Computed values

## tetragonal CsSi (#142)
DFT (PBE) results
CBM effective mass: 0.49 m_0

## rhombohedral CuZn$_{4}$O$_{5}$ (#160)
MACE-MPA-0 (machine-learned potential) results
formation energy: -1.35 eV per atom

## tetragonal Sr$_{3}$ZrOsO$_{7}$ (#107)
DFT (PBEsol) results
formation energy: -2.60 eV per atom

## orthorhombic W$_{3}$MoS$_{8}$ (#44)
rev-vdW-DF2 results
formation energy: -0.99 eV per atom

## magnesium copper oxide MgCuO₂ (No. 187)
DFT-LDA results
remark: doubtful
largest local magnetic moment (spin contribution): 0.281 μB

## hexagonal Ga$_{2}$SeS (#187)
PBE+D3(BJ) results
remark: without LO-TO splitting
highest Γ-point phonon frequency: 341 cm^-1
experimental value: GaSe0.5S0.5 (alloy, layered hexagonal, P63/mmc): highest zone-centre phonon = 340 cm⁻¹ (Raman spectroscopy)

## YScN2 (R-3m)
DFT (PBEsol) results
formation energy: -1.95 eV per atom

## In$_{8}$Te$_{2}$Se$_{5}$S, isolated sheet
PBE+D3(BJ) results
conduction band minimum below the vacuum level: 4.23 eV

## hexagonal Zr$_{2}$Fe$_{3}$Ga (#194)
DFT-LDA results
DOS within ~0.4 eV of E$_{F}$: 0.781 states/eV per atom
spin polarisation near the Fermi level: 1.04 %
largest local magnetic moment (spin contribution): 1.364 μB

## SnSiO4 (C2), at 3 GPa
DFT (PBE) results
CBM effective mass: 0.59 m_0

## trigonal Ag$_{3}$AuI$_{4}$ (#156)
PBE+D3 results
theoretical bandgap: 1.01 eV

## orthorhombic Sc$_{3}$TaO$_{7}$ (#65)
DFT (PBE) results
remark: doubtful
CBM effective mass: 0.88 m_0

## monoclinic InGa$_{2}$N$_{3}$ (#8), -3% uniaxial strain along [010], other dimensions held
DFT (PBEsol) results
⟨d$_{NN}$⟩: 1.961 Å
shortest In–neighbor distance in the first coordination shell: 2.103 Å
distance from In to its farthest first-shell neighbor: 2.143 Å

## K2Ca2AsBi (P4mm), on the lattice of K2Ca2AsSb
DFT (PBE) results
⟨d$_{NN}$⟩: 3.174 Å
average of the 5 shortest interatomic distances from the Bi site: 3.240 Å

## ceria (CeO2) (Fm-3m)
r2SCAN+rVV10 results
C44: 59.33 GPa
Poisson's ratio (Voigt–Reuss–Hill average): 0.319
polycrystalline longitudinal sound velocity: 6.522 km/s
aggregate shear-wave velocity V$_{S}$: 3.363 km/s
Debye temperature (elastic): 473.4 K
experimental value: C44 = 60 GPa (Brillouin scattering), Poisson's ratio = 0.3 (fluorite, 298 K), longitudinal speed of sound = 6.357 km/s (cubic fluorite, ceramic, ultrasonic time of flight in Paris-Edinburgh press), transverse speed of sound = 3.39 km/s (cubic fluorite, ceramic, ultrasonic time of flight in Paris-Edinburgh press), Debye temperature = 455 K (polycrystal, calorimetric, T^3 term of the heat capacity below 10 K)

## Fe4Co3Pt (P4/mmm)
PET-OMat-S (machine-learned potential) results
average volume per atom: 12.2 Å³ per atom

## trigonal CaZnO$_{2}$ (#156), +2% biaxial strain in the (0001) plane, other dimensions held
PBE0@PBE results
theoretical bandgap: 4.48 eV

## wurtzite GaP, +1.5% biaxial strain in the (0001) plane
r2SCAN+D3(BJ)-ATM results
ε(0): 11.3
experimental value: unstrained GaP (zincblende, F-43m): static permittivity = 11.1 (298 K)

## hexagonal WMoS$_{4}$ (#187), +3.6% uniaxial strain along [0001]
DFT-LDA results
average volume per atom: 17.6 Å³ per atom

## rhombohedral Hf$_{4}$WC$_{5}$ (#166), +1% biaxial strain in the (0001) plane
revTPSS results
theoretical bandgap: 0.00 eV

## cubic LiNi (#221)
DFT (PBE) results
average volume per atom: 11.2 Å³ per atom

## rhombohedral CuIrNiAl (#160)
optB88-vdW results
formation energy: -0.23 eV per atom

## rhombohedral Ni$_{4}$GeSi$_{3}$ (#146)
SevenNet-0 (machine-learned potential) results
average volume per atom: 11.8 Å³ per atom

## trigonal Ge$_{15}$Si (#156), +2.4% biaxial strain in the (0001) plane
DFT (PBE) results
direction-averaged in-plane stress σ$_{ip}$ (positive for tension): 3.249 GPa

## tetragonal TaGeSi (#107), +1.5% biaxial strain in the (001) plane
DFT (PBE) results
lattice strain perpendicular to the (001) planes: -0.674 %

## rhombohedral Ta$_{3}$Nb$_{3}$Sn$_{2}$ (#155)
MACE-MPA-0 (machine-learned potential) results
remark: without LO-TO splitting
highest Γ-point phonon frequency: 141 cm^-1

## monoclinic Ti$_{8}$Si$_{5}$Ge$_{3}$ (#6), +1% biaxial strain in the (001) plane
DFT (PBE) results
DOS within ~0.4 eV of E$_{F}$: 0.594 states/eV per atom

## rock-salt MgS
rev-vdW-DF2 results
bulk elastic modulus: 77 GPa
experimental value: bulk modulus = 78.9 GPa

## tetragonal Sr$_{2}$HfZrO$_{6}$ (#87)
MACE-MPA-0 (machine-learned potential) results
average volume per atom: 14.2 Å³ per atom

## tetragonal ThPt$_{2}$Si$_{2}$ (#129), -2% biaxial strain in the (001) plane
DFT (PBEsol) results
average volume per atom: 17.3 Å³ per atom

## orthorhombic HfO$_{2}$ (#29), +1% biaxial strain in the (001) plane
DFT (PBE) results
average volume per atom: 11.4 Å³ per atom
experimental value: unstrained HfO2 (P21/c): volume = 11.53 Å³/atom (diffraction)

## ordered In₀.₂₅Ga₀.₂₅Al₀.₅Sb (Cm)
DFT-LDA results
formation energy: -0.16 eV per atom